First-principles data

ordered Ga0.6In0.4 (space group R-3m)
functional: HSE06
volume per atom: 22.9 Å³/atom

C14H14I6Sn (space group Cc)
functional: r2SCAN
volume per atom: 17.4 Å³/atom
lab value: volume = 16.88 Å³/atom (300 K, diffraction)

Sb2PTe3 (space group Cm), +1% uniaxial strain along [001]
functional: SevenNet-0+D3(BJ) (machine-learned potential)
remark: doubtful: the cells may differ in a second way, such as a distortion that only some of them made, so their differences needn't come from the stated change
volume per atom: 28.7 Å³/atom

RuLiSi2O6 (space group R3)
functional: HSE06
volume per atom: 8.4 Å³/atom

NaLaCo4O8 (space group F-43m)
functional: r2SCAN
volume per atom: 10.8 Å³/atom

AgSbS16F6 (space group C2/c), under an applied pressure of 1.5 GPa
functional: rVV10
volume per atom: 20.0 Å³/atom
lab value: AgSbS16F6 (C2/c) at ambient pressure: volume = 21.92 Å³/atom (diffraction)

BiS2 (space group C2/m)
functional: PET-OMat-S (machine-learned potential)
volume per atom: 25.2 Å³/atom

AlMo5Nb6 (space group Immm)
functional: PBEsol
volume per atom: 16.3 Å³/atom

Zr4Au (space group C2/m)
functional: PET-OMAD-S (machine-learned potential)
volume per atom: 21.0 Å³/atom

CuNi3Ca2SiGe (space group P3m1)
functional: MACE-MPA-0 (machine-learned potential)
volume per atom: 17.8 Å³/atom

VNbTaN3 (space group P3m1), (0001) plane strained biaxially by +1.5%
functional: WC
volume per atom: 10.2 Å³/atom

MoV2Se6 (space group P-1), ordered C2/m structure
functional: rVV10
volume per atom: 21.0 Å³/atom

Pb2SnZnS4 (space group Pm), at 2 GPa
functional: PET-OMAD-S (machine-learned potential)
volume per atom: 25.0 Å³/atom

NiCoPdSi6 (space group Imm2)
functional: MACE-MPA-0 (machine-learned potential)
volume per atom: 14.1 Å³/atom

Mn2PtAl3 (space group Pmmm), spins 90° spiral
functional: PBEsol
volume per atom: 13.0 Å³/atom

AlBiO3 (space group R3m)
functional: vdW-DF3-opt2
volume per atom: 11.3 Å³/atom

NbMn4Mo5 (space group P4/mmm)
functional: PBEsol
volume per atom: 13.7 Å³/atom

SnPbTe2 (space group Amm2)
functional: LDA
volume per atom: 30.9 Å³/atom

Rb2TeSeS4 (space group P1), under uniaxial strain of +2.4% in the [001] direction
functional: r2SCAN
volume per atom: 32.0 Å³/atom

Zr2Ta3Cr (space group R-3m)
functional: PBEsol
volume per atom: 18.4 Å³/atom

BiLa5Se4 (space group I4/m)
functional: PET-OMat-S (machine-learned potential)
volume per atom: 30.2 Å³/atom

Sr4GeTeSe4 (space group I4/m)
functional: N12
volume per atom: 29.7 Å³/atom

Zn2SnGeO6 (space group R3)
functional: vdW-DF
volume per atom: 11.4 Å³/atom

WV4C4P (space group R-3m)
functional: optB86b-vdW
volume per atom: 10.2 Å³/atom